Calculated properties

r2SCAN+U gives Na2CePuBr8 (P2/m, #10) a total magnetic moment per atom of 0.0 μB/atom. r2SCAN+U+rVV10 predicts that Cu3(SeO3)2F2 (C2/m) has a total magnetic moment per atom of 0.0 μB/atom. Experimentally, CeAgSb2 (P4/nmm) has a saturation moment per atom of 0.1175 μB (tetragonal, single crystal, 2 K, magnetisation). r2SCAN+rVV10 gives CeAgSb2 (P4/nmm, #129) a total magnetic moment per atom of 0.0 μB/atom. r2SCAN+U predicts that strontium molybdate(IV) (P-1, #2) has a total magnetic moment per atom of 0.0 μB/atom. DFT (r2SCAN) predicts that Cr2MnGeN (Pmm2, #25) has a total magnetic moment per atom of 0.0 μB/atom. r2SCAN+U gives Fe3Cr2Ti(PO4)6 (P1, #1) a total magnetic moment per atom of 0.1 μB/atom. DFT (r2SCAN) gives Co4CuGa11 (P2/m) a total magnetic moment per atom of 0.1 μB/atom. DFT (r2SCAN) gives V4Rh4Pt5 (I4/m, #87) a total magnetic moment per atom of 0.0 μB/atom. r2SCAN+rVV10 gives C13H14BrCuN3O6 (P-1) a total magnetic moment per atom of 0.0 μB/atom. DFT (r2SCAN) predicts that Ag(BF4)3 (R3c) has a total magnetic moment per atom of 0.1 μB/atom. DFT (r2SCAN) gives Ba2LaIrO6 (Fm-3m, #225) a total magnetic moment per atom of 0.2 μB/atom. DFT (r2SCAN) gives ScHf2Co3 (P4/mmm, #123) a total magnetic moment per atom of 0.4 μB/atom.